Within HSE12+SOC, GeBi2Te4 (space group R3m, #160) (remark: doubtful: the gap is so narrow that the bands may be crossed or inverted) is found to have a theoretical E_gap of 0.0 eV. Experiment gives GeBi2Te4 (R-3m) a band gap of 0.23 eV.
HfTi4S4Se6 (space group P3m1, #156) (-1.2% uniaxial strain along [1-100]) was studied in r2SCAN+rVV10, where its electronic density of states near the Fermi level (within about 0.4 eV) equals 0.283 states/eV per atom.
Within DFT-LDA, CsSiH3 (space group P21/m, #11) (remark: without LO-TO splitting) is found to have a highest-frequency Γ mode without LO–TO splitting of 1887 1/cm.
Within MACE-MPA-0 (machine-learned potential), MoAl (space group Cm, #8) is found to have an E_f of -0.2 eV per atom.
Within PET-OMat-S (machine-learned potential), BaSrCd4In2Ga2 (space group Amm2, #38) is found to have an E_f of -0.3 eV per atom.
Within GGA-PBEsol, RbKH2 (space group R3m) is found to have an ε(0) of 8.
CsI2 (space group C2/m) (-2% biaxial strain in the (100) plane) was studied in GGA-PBEsol, where its theoretical E_gap equals 1.6 eV.
Within SOGGA, Sn3ZrSe8 (space group P-3m1, #164) is found to have a hole conductivity effective mass (directional harmonic mean) of 0.267 m0.
Sr2H2O2ClBr (space group P3m1, #156) was studied in GGA-PBEsol, where its E_f equals -2.2 eV per atom.
Within LAK, LiMgBO3 (space group P-1, #2) is found to have a theoretical E_gap of 5.6 eV.
Within PBEsol+DMFT, CaInCrF6 (space group P312) is found to have a maximum long-time d-shell magnetic moment in the paramagnetic phase of 2.937 μB and a maximum instantaneous local moment of a d shell of 3.019 μB.
Sr3Ta2O8 (space group R-3m) was studied in DFT-LDA, where its theoretical min. direct gap equals 4.044 eV.
Within PET-OMAD-S (machine-learned potential), In5AlN5As (space group P3m1, #156) is found to have a G_Hill of 27.41 GPa, a modulus of elasticity (Hill average) of 76.09 GPa, a single-crystal elastic constant C11 of 156.4 GPa, a single-crystal elastic constant C12 of 89.46 GPa, a single-crystal elastic constant C13 of 83.97 GPa and a single-crystal elastic constant C33 of 195.5 GPa.
Within HISS, AlPO4 (space group P21, #4) (-2.4% biaxial strain in the (001) plane) is found to have an average volume per atom of 15 Å3/atom. Measurements on unstrained AlPO4 (P3221) find a volume of 12.88 Å³/atom (298 K, diffraction).
V3CuN (space group Pm-3m) (on the lattice of Co3CuN) was studied in GGA-PBEsol, where its electronic density of states near the Fermi level (within about 0.2 eV) equals 0.842 states/eV per atom.
Within GGA-PBEsol, RuPdSi2 (space group Fm-3m, #225) is found to have an E_f of -0.4 eV per atom.